Calculated properties

## HfTiSi2 (P21/m), (010) surface, 9.3 Å film
DFT (PBEsol) results
workfunction: 3.6 eV

## WSeTe, W(Te)[0] center in a sheet, under +1.2% of biaxial strain in its plane, 36-atom cell
DFT (PBEsol) results
remark: doubtful
workfunction: 4.4 eV

## Ni₂In₃ intermetallic (P3̄m1), (101̄0) surface, 7.5 Å film
DFT (PBE) results
workfunction: 4.3 eV

## Lu₂PBi (R3̄m), (112̄0) surface, 8.0 Å film
DFT (PBE) results
workfunction: 3.9 eV

## titanium silicide (TiSi) (Cmmm), (100) surface, 9.1 Å film
vdW-DF-cx results
workfunction: 3.6 eV

## titanium vanadium germanide (TiVGe₂) (Imm2), (100) surface, 9.5 Å film
DFT (PBEsol) results
workfunction: 4.0 eV

## RhCo intermetallic (R3̄m), (101̄0) surface, 6.1 Å film
DFT (PBE) results
workfunction: 4.6 eV

## Cu₂Al₃ intermetallic (P3̄m1), (0001) surface, 5.0 Å film
DFT-LDA results
workfunction: 4.5 eV

## Ge₂SSe, V(Ge)[0] center (5-fold site) in a sheet, 36-atom cell
DFT-LDA results
workfunction: 5.0 eV

## thorium copper germanide (ThCu₂Ge₂), film with its surfaces parallel to the (100) planes, about 8 Å thick (on the ordered crystal's own axes), with Ag for the outermost Cu
DFT (PBEsol) results
workfunction: 4.4 eV

## platinum nickel silicide (PtNiSi₂) (Pmc2₁), (010) surface, 5.9 Å film
DFT-LDA results
workfunction: 4.9 eV

## titanium platinum silicide (TiPtSi) (Pnma), (010) surface, 3.8 Å film
DFT (r2SCAN) results
workfunction: 4.5 eV

## Pb, film with its surfaces parallel to the (0001) planes, about 15 Å thick, with Ge for the outermost Pb
DFT (PBEsol) results
workfunction: 4.4 eV

## Ag (Fm3̄m), (111) surface, 4.7 Å film
DFT (PBE) results
workfunction: 4.6 eV
lab value: work function 4.6 eV (fcc, (111) face, 300 K, UPS secondary electron cutoff)

## B19 WIr (Pmma), (100) surface, 6.7 Å film
DFT (r2SCAN) results
workfunction: 5.1 eV

## bcc W, (110) surface, 6.7 Å film
DFT (PBEsol) results
workfunction: 4.9 eV
lab value: work function 5.3 eV (single crystal, (110) face, approximate consensus of macroscopic specimens)